Q: What does PBEsol give for NiRu2Al (space group F-43m)?
A: The average volume per atom is 12.8 Å3/atom.

Q: What does MACE-MPA-0 (machine-learned potential) give for Rb2NiF6 (rubidium hexafluoronickelate(IV)) (space group Fm-3m)?
A: The average volume per atom is 18.3 Å3/atom.
In experiments on it, the volume is 16.83 Å³/atom (diffraction).

Q: What does modified Tersoff (force field) give for diamond cubic Si (space group Fd-3m)?
A: The average volume per atom is 20.1 Å3/atom.
Experiment gives it a volume of 20.02 Å³/atom (diffraction).

Q: What does r²SCAN give for fluorite-type PtGa2 (space group Fm-3m)?
A: The electron-phonon resistivity at 300 K is 10.9 micro-ohm cm.
When it is measured, the resistivity is 19.05 μΩ cm (single crystal, 293 K, four-probe).